Calculated properties

At the SevenNet-0 (machine-learned potential) level, Na3Ag3P2 (Pmmm) shows a mean atomic volume of 25 Å^3/atom. At the WC level, cubic hafnia (Fm-3m) shows a mean atomic volume of 11 Å^3/atom. In experiments on HfO2 (Fm-3m), the volume is 11.15 Å³/atom (diffraction).